First-principles data

compound, symmetry, system, theory, remark, result, experiment
HfZr₂Rh₃, "Immm, orthorhombic", -, r2SCAN, -, d_max from Hf to its first coordination shell 2.725 Å, -
FeAu₉Cu₂, "P4/mmm, tetragonal", -, PET-OMat-S (machine-learned potential), -, stiffness matrix element C44 28.84 GPa; ν (Hill average) 0.429; longitudinal wave speed c_L in a polycrystal 3.175 km/s; transverse sound velocity v_t of the polycrystalline aggregate 1.122 km/s; Debye temperature Θ_D from the average sound velocity 148.8 K, -
Fe₅Si, "P4/mmm, tetragonal", -, HSE06, -, electronic density of states near the Fermi level (within about 0.2 eV) 0.405 states/eV per atom; spin polarization ratio near the Fermi energy -40.18 %; G_Hill 51.65 GPa; aggregate Young's modulus Y (VRH) 134.9 GPa; stiffness matrix element C11 142.3 GPa; stiffness matrix element C12 86.22 GPa, -
La₄IrO₇, "C2/m, monoclinic", -4.5% uniaxial strain along [010], BEEF-vdW, -, electronic density of states near the Fermi level (within about 0.4 eV) 0.122 states/eV per atom, -
LiCoO2, P63/mmc, -, PBEsol, -, formation energy from the elements -1.55 eV/atom, "LiCoO2 (R-3m): formation enthalpy -1.761 eV/atom (powder, 300 K)"
Mg₃IrO₆, "R3̄, rhombohedral", -, OFR2, -, reflectance at 589 nm 31.80 %; real refractive index (589 nm) 1.461; extinction coefficient at 589 nm 1.585; real refractive index (193 nm) 1.915; extinction coefficient at 193 nm 1.338, -
ZrPtO₄, "I4₁md, tetragonal", -, MACE-MPA-0 (machine-learned potential), without LO-TO splitting, maximum zone-center phonon frequency (no LO-TO splitting) 693 cm^-1, -
Ag₂HgSnS₂Te₂, "Aem2, orthorhombic", -, r2SCAN, -, median photon energy hν for optical transitions 3.234 eV, -